Task: estimate the RPA@PBEsol result for CoNiAl2 in Fm-3m (remark: doubtful: it includes the strain energy of another functional's geometry).
Answer: energy of formation -0.52 eV per atom

Q: What does HISS give for YMnFeGe2 in I-4m2 (biaxially strained by +1.5% in the (001) plane)?
A: The net moment is 1.22 μB per atom.

Task: estimate the HSE06+D3(BJ) result for C14H12N2O4 in P-1 (at 3 GPa) (remark: doubtful).
Answer: hole mass (harmonic mean over directions) 4.064 m_e

Task: estimate the GGA-PBEsol result for ordered Mg0.5Zn0.5Se in P3m1 (uniaxially strained by +1.5% along [0001]).
Answer: theoretical smallest direct gap 1.526 eV

Task: estimate the GGA-PBEsol result for Nb4Ru5Al in P4/mmm (same cell size and shape as Mo4Ru5Al).
Answer: density of states within about 0.2 eV of the Fermi level 1.013 states/eV per atom

Q: What does GGA-PBEsol give for Nb2O5 (niobium pentoxide) in Pnma?
A: The volume is 13.9 Å³ per atom.
Measurements on Nb2O5 (C2/c) find a volume of 11.91 Å³/atom (diffraction).

Task: estimate the HSE06+D3 result for GeCl2Br2 in C2/c (under 4.5 GPa).
Answer: volume 25.2 Å³ per atom

Task: estimate the r²SCAN result for SrTiH4 in R-3m.
Answer: volume 10.7 Å³ per atom

Q: What does GGA-PBEsol give for BaO6 (barium ozonide) in C2/c (+1.2% [001]/[010] shear strain)?
A: The density of states within about 0.4 eV of the Fermi level is 0.729 states/eV per atom, the energy relative to the unstrained cell is 0.028 meV/atom and the shear stress is 0.216 GPa.

Task: estimate the GGA-PBEsol result for CoPd2PtNi4 in P4/mmm (remark: doubtful).
Answer: magnetocrystalline anisotropy (positive for an easy axis) 0.016 meV/atom and magnetocrystalline anisotropy per volume (positive for an easy axis) 0.206 MJ/m³

Q: What does SevenNet-0 (machine-learned potential) give for YTaO4 (yttrium tantalate) in P-4m2 (remark: without LO-TO splitting)?
A: The top optical phonon is 673 cm⁻¹.
In the lab, YTaO4 (C2/c) shows a highest zone-centre phonon of 825 cm⁻¹ (powder, Raman at room temperature).

Task: estimate the PET-OMat-S (machine-learned potential) result for La3Ga in P4/mmm.
Answer: bulk modulus 35 GPa